Benchmark for brucite (Mg(OH)2)

Static dielectric constant: experiment: 8.9 (brucite); 7 (powder) | calculated: r²SCAN 7.08; r2SCAN0 6.79; PBE 6.93; BLYP 6.21; PBE0 6.6; r2SCAN+D4 7.24; PBE+D3(BJ) 7.843; PBEsol 8.23; LDA 9.83; PBE+D3 7.73; HSE06 6.54; revPBE+D3 7.76; HSEsol 7.38; r2SCAN+D3 7.36
Highest zone-center phonon (calculated without LO-TO splitting): experiment: 3697 cm⁻¹ (brucite, powder, FTIR) | calculated: BLYP 3735 cm⁻¹; revPBE 3793 cm⁻¹; PET-OMAD, harmonic, on a structure that the potential relaxed and DFT didn't 3695 cm⁻¹; PBEsol 3675 cm⁻¹; HSE06 3907 cm⁻¹; B3LYP 3872 cm⁻¹; AM05 3686 cm⁻¹; r²SCAN 3839 cm⁻¹; PBE0 3903 cm⁻¹; optB88-vdW 3677 cm⁻¹; PBE 3734 cm⁻¹; LDA 3639 cm⁻¹; r2SCAN0 3959 cm⁻¹; PET-MAD, harmonic, on a structure that the potential relaxed and DFT didn't 3851 cm⁻¹
C11: experiment: 156.7 GPa (brucite, trigonal, single crystal, 300 K, Brillouin scattering) | calculated: MACE-MPA-0+D3(BJ) (machine-learned potential) 178.4 GPa; optB86b-vdW 161 GPa; PBE0 163 GPa; HSEsol 176 GPa; r²SCAN 171 GPa; r2SCAN+D4 176 GPa; r2SCAN+rVV10 177 GPa; LDA 185.8 GPa; r2SCAN0 179 GPa; PBE 148 GPa; PBEsol 165 GPa; rVV10 160 GPa; BLYP 138 GPa; PBE+D3(BJ) 164.3 GPa
Shear modulus: experiment: 33.4 GPa (Brillouin elastic constants); 35.8 GPa (Brillouin elastic constants) | calculated: r2SCAN+rVV10 46 GPa; optB88-vdW 39.5 GPa; PBEsol 41.5 GPa; MACE-MPA-0+D3(BJ) (machine-learned potential) 47.57 GPa; LAK 42.7 GPa; HSEsol 43.5 GPa; MS2 40.4 GPa; r²SCAN 42 GPa; HSE06+D3 46.3 GPa; PBE0 35.8 GPa; LDA 51.1 GPa; vdW-DF-cx 40.6 GPa; optB86b-vdW 40.3 GPa; PBE 31.2 GPa
Cohesive energy: experiment: 2005.9 kJ/mol, or 4.1579 eV per atom (298.15 K, atomisation enthalpy at 298 K); 2007 kJ/mol, or 4.16 eV per atom (standard enthalpy of atomization) | calculated: RPA, on the r2SCAN+rVV10 structure 4.08 eV/atom; diffusion Monte Carlo, on the r2SCAN+rVV10 structure 4.27 eV/atom; AFQMC, on the r2SCAN+rVV10 structure 4.28 eV/atom; r²SCAN 4.28 eV/atom; r2SCAN+rVV10 4.35 eV/atom
Lattice constant a: experiment: 3.12 Å (CdI2 type (C6)); 3.131 Å (brucite); 3.147 Å (brucite); 3.15 Å (brucite) | calculated: SCAN 3.129 Å; HSE06 3.15 Å; MS2 3.143 Å; r2SCAN+D4 3.135 Å; BLYP 3.209 Å; optB86b-vdW 3.163 Å; rVV10 3.178 Å; r²SCAN 3.144 Å; LDA 3.099 Å; r2SCAN0 3.123 Å; PBEsol 3.151 Å; HSE06+D3 3.119 Å; PBE 3.191 Å; PBE0 3.15 Å